Ca2ZrTaO6 in P4/mmm, No. 123 / PBEsol / enthalpy of formation: -3.05 eV per atom
LaLuO3 in P3m1 / PBEsol / me*: 1.10 mₑ
GeSnO4 in P21/c, No. 14 / PBE / enthalpy of formation: -1.60 eV per atom
NbW2CN2 in P-6m2 / AM05 / average DOS within approximately ±0.2 eV of the Fermi level: 0.289 states/eV per atom
HfTi2VN4 in P2/m, No. 10 / LDA / average DOS within approximately ±0.2 eV of the Fermi level: 0.529 states/eV per atom / maximum local spin moment: 0.000 μB
MnTiO3 in R3c, No. 161, -1.5% biaxial strain in the (0001) plane / PBEsol / perpendicular strain ε⊥ along the (0001) normal: 1.511 %
SnGeSi in C2/m, +0.5% biaxial strain in the (001) plane / PBEsol / maximum distance from Si to its first-shell neighbors: 2.591 Å / perpendicular strain ε⊥ along the (001) normal: -0.359 %
W3Mo2CrN6 in C2/m, No. 12 / MACE-MPA-0 (machine-learned potential) (remark: without LO-TO splitting) / highest optical phonon frequency at Γ: 621 cm^-1
Rb2CaH4 in I4/mmm, -3% biaxial strain in the (110) plane / PBEsol (remark: without LO-TO splitting) / highest optical phonon frequency at Γ: 1210 cm^-1
LaPd2P2 in I4/mmm, No. 139, +3.6% biaxial strain in the (001) plane / PBEsol / perpendicular strain ε⊥ along the (001) normal: -3.665 %
HgZnSeTe in P3m1, No. 156 / PBE / compression modulus: 46 GPa
CoFe2O4 in Fd-3m, No. 227, at 20 GPa / LDA / net magnetization: 0.71 μB per atom [measured: CoFe2O4 (spinel, Fd-3m) at ambient pressure: saturation moment per atom 0.529 μB (0 K)]
NbTi3O8 in C2/m, No. 12, -1.2% biaxial strain in the (001) plane / GFN1-xTB (tight binding) / theoretical E_gap: 0.00 eV
Mg5S4Se in I-4m2, No. 119 / r2SCAN (remark: doubtful) / hole effective mass mh* harmonically averaged over directions: 1.042 mₑ
WC-type TaC in P-6m2 / PET-OMAD-S (machine-learned potential) / mean atomic volume: 11.3 Å³/atom [measured: TaC (Fm-3m): volume 11.04 Å³/atom (diffraction)]
HfTaNbSe6 in P3m1, No. 156 / LDA / theoretical E_gap: 0.00 eV
Mo2S3 in P21/m, No. 11, +2.4% biaxial strain in the (100) plane / PBE / mean atomic volume: 17.2 Å³/atom [measured: unstrained Mo2S3 (P21/m): volume 16.48 Å³/atom (diffraction)]
BP in P-6m2, No. 187 / WC / enthalpy of formation: 0.81 eV per atom [measured: BP (phase not stated): formation enthalpy -27.6 kcal/mol (298 K, crystalline, fluorine bomb calorimetry)]
ScIr6AsP3 in P-6, No. 174 / PBE / calculated density: 13.53 g/cm³ / mean NN distance: 2.336 Å / lattice parameter a: 7.091 Å / unit cell dimension c: 3.851 Å / d_avg (Ir site to first-shell neighbours): 2.694 Å
CdAs in Fm-3m / PBE / average DOS within approximately ±0.2 eV of the Fermi level: 0.576 states/eV per atom / Fermi-surface average of vF: 8.808 10⁵ m/s / VRH shear modulus G: 15.69 GPa / VRH Young's modulus: 43.39 GPa / energy difference ΔE with respect to the Pbca phase: 196.1 meV atom⁻¹
AlBN2 in R3m, No. 160, -2% biaxial strain in the (0001) plane / PBEsol / me*: 0.42 mₑ
GeBiInSe4 in I-4m2, No. 119 / PET-MAD-S 1.6 (machine-learned potential) / mean atomic volume: 26.6 Å³/atom
GaN / WC+SOC / theoretical E_gap: 1.99 eV [measured: band gap 3.39 eV (bulk)]
SnGeS4, 2D sheet, +1% uniaxial strain in its plane, at right angles to a shortest lattice vector / WC / theoretical minimum direct band gap: 1.221 eV